Computed values

monoclinic RbC2O2 (space group C2/m, no. 12) by r2SCAN (remark: doubtful: it relaxed to a cell whose proportions differ from the given one's by over 8%) → volume per atom 16.4 Å³ per atom
MgSbSe2I (space group C2/m), -0.8% uniaxial strain along [100] by r2SCAN → lattice parameter a 13.44 Å, unit cell dimension b 4.066 Å, c-axis length 10.36 Å, volumetric mass density 5.059 g cm⁻³, average distance from each atom to its closest neighbor 2.702 Å, distance from iodine to the closest atom in its first coordination shell 2.844 Å
trigonal FrAu3S2 (space group P-3m1, no. 164) by HSE06 → theoretical bandgap 2.98 eV
tetragonal TiNbVBi (space group I4/mmm, no. 139) by PBEsol (remark: without LO-TO splitting) → ω_max(Γ) 252 cm^-1
tetragonal Y2ScInO (space group P4/mmm, no. 123) by SevenNet-l3i5 (machine-learned potential) → lowest q = 0 optical phonon frequency ν_opt (minus sign if imaginary) 48.88 cm^-1
MgGaBi (space group F-43m) by PBEsol (remark: doubtful: two programs disagree under PBEsol) → ν (Hill average) 0.405
rhombohedral Zn5S2Se2Te (space group R3m, no. 160) by LDA → ΔE_f -0.69 eV/atom
orthorhombic AuC2N3 (space group Cmcm, no. 63) by rev-vdW-DF2 → volume per atom 14.0 Å³ per atom
orthorhombic PdAu5 (space group Cmmm, no. 65), keeping the NiAu5 lattice by r2SCAN (remark: without LO-TO splitting) → ω_max(Γ) 176 cm^-1
monoclinic Rb2Li2PtO4 (space group C2/m, no. 12) by mBEEF (remark: doubtful: the cell isn't fully relaxed) → m_h* (harmonic average over directions) 3.110 m_e
tetragonal AgBS2 (space group I-42d, no. 122) by rMS-RPBEl → m_h* (harmonic average over directions) 0.820 m_e
orthorhombic ZrClBr2 (space group Ama2, no. 40) by HSE06+D3(BJ) (remark: doubtful) → theoretical bandgap 1.13 eV
monoclinic K2Lu4TaNbO12 (space group Cm, no. 8) by BEEF-vdW → ΔE_f -3.08 eV/atom
GaAl3N4 (space group R3m), +2% biaxial strain in the (0001) plane by RS-DDH → theoretical minimum direct band gap 4.748 eV [experiment: GaAl3N4 (alloy, P63mc): band gap 5.2 eV (film, doped, 295 K, photoluminescence)]
Si5C (space group P3m1), at 6 GPa by MEAM (force field) → volume per atom 16.1 Å³ per atom
tetragonal Zn2SiO4 (space group I-42m, no. 121) by SevenNet-0+D3(BJ) (machine-learned potential) → Hill shear modulus 30.15 GPa, polycrystalline Young's modulus (Hill) 81.72 GPa, elastic stiffness c11 118.4 GPa, elastic stiffness c12 78.15 GPa, elastic stiffness c13 84.51 GPa, elastic stiffness c33 114.4 GPa
CsScS2 (space group R-3m) by PET-MAD-S 1.6 (machine-learned potential) → volume per atom 25.9 Å³ per atom
SrGa2H6 (space group R3m) by rVV10 → average electron effective mass 0.55 m_e
tetragonal W2IrRu (space group I4/mmm, no. 139) by PBEsol (remark: without LO-TO splitting) → ω_max(Γ) 210 cm^-1
cubic ScFe2In (space group Fm-3m, no. 225) by PBEsol → density of electronic states g(E) within roughly 0.2 eV on either side of the Fermi level 1.743 states/eV per atom, mean magnitude of the group velocity on the Fermi surface 1.840 10⁵ m/s, spin polarization P close to the Fermi level -60.73 %, maximum local spin moment 1.922 μB, Hill shear modulus 31.87 GPa, polycrystalline Young's modulus (Hill) 28.54 GPa
cubic Sr2YFeO6 (space group Fm-3m, no. 225) by r2SCAN (remark: not the ground state; without LO-TO splitting) → ω_max(Γ) 792 cm^-1
SrTiPt (space group P4/nmm) by HSE06 → theoretical bandgap 0.00 eV
tetragonal FePtMnNi5 (space group P4/mmm, no. 123) by PBEsol → ΔE_f -0.10 eV/atom
kotulskite (PdTe) by PET-OMat-S (machine-learned potential) → lowest q = 0 optical phonon frequency ν_opt (minus sign if imaginary) 67.91 cm^-1
SrTiIrIn (space group F-43m) by r2SCAN → volume per atom 19.7 Å³ per atom
tetragonal NiCu2 (space group I4/mmm, no. 139) by r2SCAN → lowest q = 0 optical phonon frequency ν_opt (minus sign if imaginary) 162.9 cm^-1
cubic MgMnCr4Se8 (space group F-43m, no. 216) by MACE-MPA-0 (machine-learned potential) → ΔE_f -0.63 eV/atom
tetragonal Bi2O2Se (space group I4/mmm, no. 139) by r2SCAN → lattice parameter a 3.896 Å, c-axis length 12.29 Å, volumetric mass density 9.416 g cm⁻³, average distance from each atom to its closest neighbor 2.516 Å [experiment: a = 3.89 Å (body-centred tetragonal layered, X-ray diffraction)]
orthorhombic AgHSe (space group Aem2, no. 39) by LDA → lowest q = 0 optical phonon frequency ν_opt (minus sign if imaginary) 33.21 cm^-1
Al5As3O3 (space group Pmm2) by HSE06 → volume per atom 19.2 Å³ per atom
tetragonal Ta3Cr (space group P4/mmm, no. 123) by MS1 → theoretical bandgap 0.00 eV
cubic ScAuGe (space group F-43m, no. 216), -1.6% strain applied along the [111] axis by r2SCAN → volume per atom 20.1 Å³ per atom [experiment: unstrained ScAuGe (P63mc): volume 18.34 Å³/atom (diffraction)]